GGA-PBEsol run on ZrAl2PbO6 (P4/mmm) finished: lattice parameter a = 3.690 Å, c lattice constant = 7.457 Å, mass density = 7.333 g/cc, average nearest-neighbor distance = 1.986 Å
GGA-PBEsol run on calcium orthosilicate (P2_1/c), ε_[100] = -3%, uniaxial finished: lattice parameter a = 5.540 Å, lattice constant b = 8.283 Å, c lattice constant = 9.155 Å, mass density = 3.082 g/cc, average nearest-neighbor distance = 1.822 Å, minimum first-shell coordination distance d_min of Ca = 2.280 Å; vs observed: Ca2SiO4 (P21/c): a = 5.505, b = 6.752 Å (synchrotron powder XRD, on the paper's own axes); unstrained Ca2SiO4 (larnite, β, P21/c): density = 3.338 g/cm³ (298 K, X-ray diffraction)
GGA-PBE run on Al2PSb (R3m), (0001) in-plane biaxial strain of +0.5% finished: lattice parameter a = 4.160 Å, c lattice constant = 20.34 Å, mass density = 3.377 g/cc, average nearest-neighbor distance = 2.473 Å, minimum first-shell coordination distance d_min of Al = 2.390 Å, longest Al bond length in the first coordination shell = 2.678 Å
GGA-PBE run on NiCoGe2 (Pmn2_1) finished: lattice parameter a = 3.406 Å, lattice constant b = 5.318 Å, c lattice constant = 5.954 Å, mass density = 8.097 g/cc, average nearest-neighbor distance = 2.343 Å, minimum first-shell coordination distance d_min of Ni = 2.331 Å
GGA-PBE run on AlGaN2O8 (C2), (001) in-plane biaxial strain of -1.6% finished: lattice parameter a = 6.134 Å, lattice constant b = 6.353 Å, c lattice constant = 6.699 Å, mass density = 3.215 g/cc, average nearest-neighbor distance = 1.457 Å, minimum first-shell coordination distance d_min of Ga = 1.872 Å
GGA-PBE run on Ge2N2O (Cmc2_1), (001) in-plane biaxial strain of +2% finished: lattice parameter a = 9.649 Å, lattice constant b = 5.966 Å, c lattice constant = 5.168 Å, mass density = 4.225 g/cc, average nearest-neighbor distance = 1.822 Å, minimum first-shell coordination distance d_min of Ge = 1.802 Å; vs observed: Ge2N2O (Cmc21): a = 9.312, b = 5.755, c = 5.105 Å (time-of-flight neutron diffraction, on the paper's own axes)
GGA-PBE run on Sn2Cu3Ni3 (R-3m), pressure: 2.5 GPa finished: lattice parameter a = 4.226 Å, c lattice constant = 20.96 Å, mass density = 9.280 g/cc, average nearest-neighbor distance = 2.577 Å, minimum first-shell coordination distance d_min of Sn = 2.570 Å, longest Sn bond length in the first coordination shell = 3.034 Å
GGA-PBEsol run on NbYN2S (P-6m2), ε_[0001] = +0.5%, uniaxial finished: lattice parameter a = 3.637 Å, c lattice constant = 12.71 Å, mass density = 5.517 g/cc, average nearest-neighbor distance = 2.187 Å, minimum first-shell coordination distance d_min of S = 2.779 Å, longest S bond length in the first coordination shell = 2.896 Å
r²SCAN run on hexagonal Ni2In (P63/mmc), at 3 GPa finished: lattice parameter a = 4.244 Å, c lattice constant = 5.154 Å, mass density = 9.593 g/cc, average nearest-neighbor distance = 2.492 Å, minimum first-shell coordination distance d_min of Ni = 2.450 Å, longest Ni bond length in the first coordination shell = 2.768 Å; vs observed: Ni2In (ε, NiAs (B8) type, P63/mmc) at ambient pressure: a = 4.179, c = 5.131 Å (33.3 at.% In)
r²SCAN+D3(BJ) run on NbW2MoS8 (P3m1), -0.5% biaxial strain in the (0001) plane finished: lattice parameter a = 3.192 Å, c lattice constant = 24.61 Å, mass density = 6.217 g/cc, average nearest-neighbor distance = 2.416 Å, minimum first-shell coordination distance d_min of W = 2.409 Å, longest W bond length in the first coordination shell = 2.410 Å
rev-vdW-DF2 run on SiC (R3m) finished: lattice parameter a = 3.095 Å, c lattice constant = 21.76 Å, mass density = 2.212 g/cc, average nearest-neighbor distance = 1.787 Å, smallest separation between any silicon atom and another atom = 1.787 Å; vs observed: SiC (α (hexagonal), P63mc): density = 3.21 g/cm³
GGA-PBEsol run on Al3Ni2Y (P6/mmm) finished: lattice parameter a = 8.942 Å, c lattice constant = 4.037 Å, mass density = 5.118 g/cc, average nearest-neighbor distance = 2.559 Å; vs observed: a = 9.02, c = 4.07 Å (HoNi2.6Ga2.4 type)
GGA-PBEsol run on Ga3PbCo3Mn (R3), (0001) in-plane biaxial strain of -2% finished: lattice parameter a = 6.623 Å, c lattice constant = 8.607 Å, mass density = 9.876 g/cc, average nearest-neighbor distance = 2.420 Å, minimum first-shell coordination distance d_min of Pb = 2.589 Å, longest Pb bond length in the first coordination shell = 3.051 Å
GGA-PBEsol run on VTaCdO6 (P-1) finished: lattice parameter a = 5.171 Å, lattice constant b = 6.858 Å, c lattice constant = 7.330 Å, mass density = 6.484 g/cc, average nearest-neighbor distance = 1.835 Å
GGA-PBEsol run on Zr2SrBaO6 (Amm2), (001) in-plane biaxial strain of -0.5% finished: lattice parameter a = 8.276 Å, lattice constant b = 5.854 Å, c lattice constant = 5.921 Å, mass density = 5.828 g/cc, average nearest-neighbor distance = 2.206 Å, minimum first-shell coordination distance d_min of Zr = 2.048 Å
GGA-PBEsol run on ZnPbS2 (R-3m) finished: lattice parameter a = 3.818 Å, c lattice constant = 19.28 Å, mass density = 6.891 g/cc, average nearest-neighbor distance = 2.651 Å